Crystal & Symmetry & Case & Functional & Result & experiment \\
\hline
BeSc$_{2}$SiN$_{4}$ & I$\bar{4}$2m & at the lattice parameters of BeAl$_{2}$SiN$_{4}$ & DD-r²SCANH & computed band gap 2.27 eV & - \\
Ag$_{2}$NiAu & P4/mmm & at 3 GPa & DFT-LDA & mean Fermi velocity 5.006 10⁵ m/s & - \\
φ-AgIn2 & I4/mcm & +1% uniaxial strain along [110] & HSE & volume 22.7 Å³/atom & unstrained AgIn2 (I4/mcm): volume 22.17 Å³/atom (diffraction) \\
PdPtSi$_{2}$ & P4mm & uniaxially strained by +0.5% along [100] & DFT-LDA & density of states within about 0.2 eV of the Fermi level 0.206 states/eV per atom; mean Fermi velocity 7.141 10⁵ m/s & - \\